Calculations on rhombohedral SnZrI6 (R-3) with r2SCAN yield a volume of 41.1 Å³/atom. With r2SCAN, we obtain for tetragonal NbTiC (P4/nmm) a volume of 13.6 Å³/atom. With WC, we obtain for orthorhombic NbPt2 (Immm) a volume of 15.6 Å³/atom. When NbPt2 (Immm) is measured, the volume is 15.60 Å³/atom (diffraction). With PBEsol, we obtain for tetragonal CuAgGaAlO4 (I-4) a volume of 12.1 Å³/atom. Calculations on rhombohedral Ba2Zn3 (R-3m) with r2SCAN yield a volume of 33.4 Å³/atom. Calculations on cubic MgZrPdAg (F-43m) with HSE06 yield a volume of 18.2 Å³/atom. With vdW-DF-C09, we obtain for Rb2PdTe2 (Immm) a volume of 34.0 Å³/atom. With PBEsol, we obtain for orthorhombic AgCu (Amm2) a volume of 16.1 Å³/atom. Calculations on GaSeI (C2/m) with HSE06+D3(BJ) yield a volume of 29.8 Å³/atom. With PET-OMat-S (machine-learned potential), we obtain for orthorhombic TaRu2 (Cmmm) a volume of 15.3 Å³/atom. Calculations on orthorhombic Cd3Zn2Se4Te (Imm2) with PBEsol0 yield a volume of 26.5 Å³/atom. With vdW-DF-C09, we obtain for trigonal HfTi2Ir9 (P-3m1) a volume of 14.5 Å³/atom. Calculations on Ni2CuAl3 (Cmmm) (at 20 GPa) with r²SCAN+rVV10 yield a volume of 10.9 Å³/atom. Calculations on tetragonal Ge4S2SeTe (P4mm) with SevenNet-0 (machine-learned potential) yield a volume of 24.0 Å³/atom. With PET-OMat-S (machine-learned potential), we obtain for SrNiRuGe2 (F222) a volume of 18.9 Å³/atom. With PBEsol, we obtain for monoclinic VPd (P2/m) a volume of 13.6 Å³/atom. With HISS, we obtain for tetragonal Ti2Ru3Al (P4/mmm) a volume of 13.7 Å³/atom. With rev-vdW-DF2, we obtain for tetragonal Mg2HgZn2S5 (I-4m2) (at 1.5 gigapascals) a volume of 22.1 Å³/atom. With r2SCAN, we obtain for tetragonal Ir5Ni (P4/mmm) a volume of 13.6 Å³/atom. With r2SCAN, we obtain for Cu2ZnO4 (I41/amd) a volume of 10.9 Å³/atom. With r2SCAN, we obtain for trigonal W2TiSiC4 (P3m1) (ε_biax = +1% in the (0001) plane) a volume of 12.4 Å³/atom. Calculations on tetragonal Ca2RuNiGe2 (P-4m2) with PBEsol yield a volume of 19.2 Å³/atom. Calculations on rhombohedral NaZr2SbTe2 (R-3m) with LDA yield a volume of 25.8 Å³/atom. Calculations on orthorhombic HgZnS2 (Pmn21) with LDA yield a volume of 21.5 Å³/atom. Calculations on hexagonal RbZnSb (P-6m2) with HSE06 yield a volume of 34.4 Å³/atom. Calculations on orthorhombic bismuth oxysulfide (Pnnm) with r2SCAN yield a volume of 18.1 Å³/atom. Calculations on YAuSn (P63mc) with r²SCAN+SOC yield a volume of 23.4 Å³/atom. In experiments on it, the volume is 22.87 Å³/atom (diffraction). With r2SCAN, we obtain for rhombohedral FeRh2In (R-3m) (ε_biax = -1% in the (0001) plane) (remark: not the ground state) a volume of 14.8 Å³/atom. Calculations on tetragonal Pb4SbBiO (I4mm) with r2SCAN yield a volume of 29.3 Å³/atom. With PBEsol, we obtain for triclinic Na3InI3Cl3 (P1) a volume of 30.7 Å³/atom. Calculations on tetragonal Au2ZnCl4 (I-42m) with PBEsol yield a volume of 26.2 Å³/atom. Calculations on MgZrIrTl (F-43m) with r2SCAN yield a volume of 18.3 Å³/atom.